- tetragonal germanium oxide, under 5 GPa: r²SCAN+D3(BJ)-ATM low-frequency dielectric constant 12.0; vs expt.: GeO2 (P42/mnm) at ambient pressure: static permittivity = 14.5 (single crystal, in the basal plane, infrared reflectance)
- ScGaO₃ in R32: GGA-PBE low-frequency dielectric constant 20.1